{"compound": "monoclinic Co2Ag3Al", "space_group": "P2/m, no. 10", "method": "DFT (LDA)", "net magnetization [μB per atom]": 0.2}
{"compound": "cubic EuSrHfZrO6", "space_group": "F-43m, no. 216", "method": "DFT-r2SCAN", "net magnetization [μB per atom]": 0.7}
{"compound": "CrGa2B2", "space_group": "Imm2", "method": "PET-OMat-S (machine-learned potential)", "remark": "without LO-TO splitting", "highest optical phonon frequency at Γ [cm⁻¹]": 943}
{"compound": "cubic ordered Mg0.75Zn0.25O", "space_group": "Pm-3m, no. 221", "method": "DFT-r2SCAN", "V/N [Å^3/atom]": 9}
{"compound": "cubic YPb3", "space_group": "Pm-3m, no. 221", "measured": "volume = 28.05 Å³/atom (diffraction)", "method": "DFT-r2SCAN", "V/N [Å^3/atom]": 29}
{"compound": "rhombohedral graphite (C)", "system": "C2/m symmetry prior to optimization", "method": "DFT (LDA)", "remark": "doubtful: it includes the strain energy of another functional's geometry", "E − E(P63/mmc) [meV atom⁻¹]": 0.20}
{"compound": "GaP", "system": "(110) biaxial strain, ε = +2%", "measured": "unstrained GaP (F-43m): smallest direct gap = 2.88 eV (0 K, optical absorption)", "method": "GW (G0W0 from PBE)", "theoretical lowest direct bandgap [eV]": 2.330}
{"compound": "zinc-blende CdSe", "measured": "zone-centre TO phonon = 169 cm⁻¹ (zincblende, 300 K)", "method": "PBE+D4", "remark": "without LO-TO splitting", "highest optical phonon frequency at Γ [cm⁻¹]": 169}